First-principles data

Crystal	Symmetry	System	observed	Method	Remark	Result
Nb8C7	No. 212	-	-	DFT (r2SCAN)	-	volume 12.1 Å³ per atom
Ca2RhH6	No. 123	-	-	DFT (r2SCAN)	-	formation energy -0.65 eV per atom
K2GaAlTe4	No. 121	-	-	r2SCAN+rVV10	-	formation energy -0.78 eV per atom
BaGa2SnSe6	No. 1	spin-restricted	-	DFT (r2SCAN)	-	formation energy -0.99 eV per atom
BaZn2Si2	I4/mmm	-	-	DFT (r2SCAN)	-	volume 20.4 Å³ per atom
CsLaO2	No. 166	-	-	hybrid DFT (HSE06)	-	theoretical band gap 3.98 eV
BaCuScTe3	No. 63	-	-	r2SCAN+rVV10	-	magnetic moment 0.00 μB per atom
K2Cd2SnP	No. 99	-	-	DFT (r2SCAN)	the magnetic order is undecided	magnetic moment 0.00 μB per atom
tetragonal zircon BVO	No. 141	-	-	r2SCAN, at 0 K, by one route	-	spontaneous polarisation 0.0 μC/cm²
UWB4	No. 65	-	-	DFT (r2SCAN)	-	density 12.17 g/cm³; energy above competing phases -17 meV/atom; cohesive energy 6.91 eV/atom; states at Fermi level 0.38 per eV per atom
alpha-CsCl	Pm-3m	-	CsCl (Pm-3m): highest zone-centre phonon 101 cm⁻¹ (film, far-infrared transmission)	r2SCAN+rVV10	without LO-TO splitting	highest zone-center phonon 107 cm⁻¹
Zr3PdN	No. 140	-	-	r2SCAN+rVV10	-	spin polarisation of the current, negative for the minority spin 0.0 %; root-mean-square Fermi velocity 2.48 10⁵ m/s; lowest plasma frequency of any direction 2.66 eV; resistivity times mean free path 15.5 10⁻¹⁶ Ω m²; resistivity times mean free path, along the best axis 12.1 10⁻¹⁶ Ω m²; resistivity times mean free path, along the worst axis 17.9 10⁻¹⁶ Ω m²